Simulation summary

crystal & symmetry & case & functional & remark & computed bandgap energy [eV] & measured \\
\hline
tetragonal Pb4ZnS5 & I4, tetragonal & - & HSE06 hybrid DFT & - & 1.66 & - \\
triclinic C2H6N10S2 & P-1, triclinic & - & HSE06+D3(BJ) & - & 3.45 & - \\
orthorhombic AgCNSe & Pnnm, orthorhombic & +2.4% biaxial strain parallel to (010) & HSE06 hybrid DFT & - & 3.07 & - \\
orthorhombic ordered PbSe0.5S1.5 & Cmmm, orthorhombic & - & DFT (PBEsol) & - & 0.00 & - \\
tetragonal NbRu5CuAl5 & I-4m2, tetragonal & - & DFT (PBEsol) & - & 0.00 & - \\
cubic PuIn3 & Pm-3m, cubic & - & SCAN+rVV10 & not the ground state & 0.00 & - \\
rhombohedral MgPb5Se6 & R32, rhombohedral & - & HSE06 hybrid DFT & - & 1.38 & - \\
NbNi2Al8 & Immm & +1.5% biaxial strain in the (100) plane & HSE06 hybrid DFT & - & 0.00 & - \\
trigonal RbCrTeO6 & P312, trigonal & - & HSE06 hybrid DFT & - & 2.46 & - \\
tetragonal pentatungsten trisilicide & - & under biaxial strain of +1.6% in the (110) plane, other dimensions fixed & r²SCAN+SOC & - & 0.00 & unstrained W5Si3 (I4/mcm): band gap = 0 eV (a metal, no gap) \\
Mg2SnS2Te & I4/mmm & - & rMS-RPBEl & - & 0.00 & - \\
tetragonal ordered PbS0.8Se0.2 & I4/m, tetragonal & - & DFT-LDA & - & 0.22 & - \\